First-principles data

We ran DFT-r2SCAN on Cr4SiN3 (space group P63/mmc) (on the lattice of Cr4AlN3) and found that its net magnetic moment is 1.30 μB per atom. We ran DFT-PBEsol on orthorhombic Ag₈VTi₅ (space group Cmmm, #65) (-1.2% biaxial strain in the (001) plane) (remark: not the ground state) and found that its volume is 16.0 Å³ per atom. We ran DFT (LDA) on IrSi2 (space group Fm-3m) and found that its volume is 15.0 Å³ per atom. We ran MACE-MPA-0 (machine-learned potential) on tetragonal Nb₂NiLaO₇F (space group P4/mmm, #123) and found that its lowest optical phonon at the zone centre (negative if imaginary) is -217.2 cm⁻¹. When trigonal SrBa₃Ge₂O₆ (space group P3̄m1, #164) (+1% biaxial strain in the (10-10) plane) is calculated with rMS-RPBEl, the hole mass (harmonic mean over directions) is 1.019 m_e. We ran HSE12s on cubic ZnRh₇ (space group Fm3̄m, #225) and found that its volume is 13.4 Å³ per atom. When cubic SnSc₃ (space group Pm3̄m, #221) is calculated with DFT-r2SCAN, the density is 4.578 g/cm³, the mean distance to the nearest neighbour is 3.192 Å, the lattice constant a is 4.514 Å and the mean distance from the Sc site to its 12 nearest neighbours is 3.192 Å. We ran DFT (LDA) on triclinic C₁₀H₃Br₂Cl₂IN₂ (space group P1, #1) (at 1 GPa) and found that its mean electron effective mass is 3.52 electron masses. We ran PET-OMat-S (machine-learned potential) on tetragonal Cr₂Ti₃C₂N₃ (space group I4mm, #107) and found that its shear modulus (Hill average) is 136.7 GPa, its Young's modulus (Hill average) is 340.1 GPa, its elastic constant C11 is 409.0 GPa, its elastic constant C12 is 171.0 GPa, its elastic constant C13 is 100.6 GPa and its elastic constant C33 is 431.2 GPa. We ran PET-MAD-S 1.6 (machine-learned potential) on monoclinic Mo₂As₃ (space group C2/m, #12) (-1.6% biaxial strain in the (001) plane) and found that its energy relative to the unstrained cell is 6.075 meV/atom and its mean in-plane stress, positive in tension is -3.434 GPa. We ran SevenNet-l3i5 (machine-learned potential) on CaLa2CoBi (space group Imma) (-0.5% biaxial strain in the (001) plane) and found that its volume is 31.2 Å³ per atom. When tetragonal PtCo₄Ti₅ (space group P4/mmm, #123) is calculated with DFT-PBEsol, the formation energy is -0.50 eV per atom. When orthorhombic VTaHf₂Ge₂ (space group Immm, #71) is calculated with DFT-HSE06, the volume is 17.3 Å³ per atom. We ran PET-OMat-S (machine-learned potential) on PtNi3Cu2 (space group P-3m1) and found that its lowest optical phonon at the zone centre (negative if imaginary) is 85.39 cm⁻¹. We ran BLYP on orthorhombic Ti₂HfC₄ (space group Immm, #71) (on the lattice of HfTi2B4) and found that its density of states within about 0.2 eV of the Fermi level is 0.427 states/eV per atom. When Hg3Mn4S3Te4 (space group R3m) is calculated with PBEsol+DMFT, the largest lasting moment of a d shell in the paramagnet is 4.562 μB and the largest instantaneous moment of a d shell is 4.600 μB. When orthorhombic NiZr₂Si₂ (space group Immm, #71) is calculated with vdW-DF, the density of states within about 0.2 eV of the Fermi level is 0.726 states/eV per atom. We ran evGW@r2SCAN on tetragonal MoW₃O₁₂ (space group I4mm, #107) (at 9 GPa) and found that its calculated smallest direct gap is 1.494 eV. When hexagonal ZrMgSe₂ (space group P6₃/mmc, #194) is calculated with SOGGA11, the elastic constant C33 is 159.5 GPa, the elastic constant C44 is 59.75 GPa, the Poisson's ratio (Hill average) is 0.261, the longitudinal speed of sound in a polycrystal is 5.225 km/s, the transverse speed of sound in a polycrystal is 2.974 km/s and the elastic Debye temperature is 361.1 K. We ran r2SCAN+D3(BJ) on trigonal SeS₂ (selenium disulfide) (space group P3̄m1, #164) and found that its formation energy is 0.25 eV per atom. When BaCa3S4 (space group P4/mmm) is calculated with DFT-PBEsol, the formation energy is -2.12 eV per atom. When cubic AuSmO₃ (space group Pm3̄m, #221) is calculated with PBEsol+SOC, the largest spin moment on one atom is 5.305 μB and the largest orbital moment on one atom, in size is 1.969 μB. When rhombohedral FeMn₃Hf₂ (space group R3̄m, #166) (+0.75% biaxial strain in the (10-10) plane) is calculated with DFT-PBEsol, the volume is 13.7 Å³ per atom. We ran HSE06+D3(BJ) on BNH2 (space group P43212) (at 1 GPa) and found that its volume is 8.6 Å³ per atom. Measurements on BNH2 (P43212) at ambient pressure find a volume of 10.14 Å³/atom (diffraction).